{"compound": "tetragonal As5CoTi10", "space_group": "I422", "method": "r2SCAN meta-GGA", "volume [Å3/atom]": 15}
{"compound": "LiBa3Ir2O9", "space_group": "P63/mmc", "method": "r2SCAN meta-GGA", "volume [Å3/atom]": 14, "experiment": "volume = 13.80 Å³/atom (diffraction)"}
{"compound": "monoclinic As2LiRbSi", "space_group": "C2/m", "method": "r2SCAN+rVV10", "volume [Å3/atom]": 24}
{"compound": "tetragonal Ge3La2O2Sc4", "space_group": "I4/mmm", "method": "r2SCAN meta-GGA", "volume [Å3/atom]": 20}
{"compound": "Ca2MgNi4Sb3", "space_group": "P-4m2", "method": "r2SCAN meta-GGA", "volume [Å3/atom]": 19}
{"compound": "CsLiCeCl6", "space_group": "P-31c", "method": "r2SCAN+rVV10", "volume [Å3/atom]": 33}
{"compound": "cubic GaSbTa6", "space_group": "Pm-3", "method": "r2SCAN meta-GGA", "volume [Å3/atom]": 18}
{"compound": "monoclinic AmB4Cr3O12", "space_group": "C2", "method": "r2SCAN+U", "volume [Å3/atom]": 10}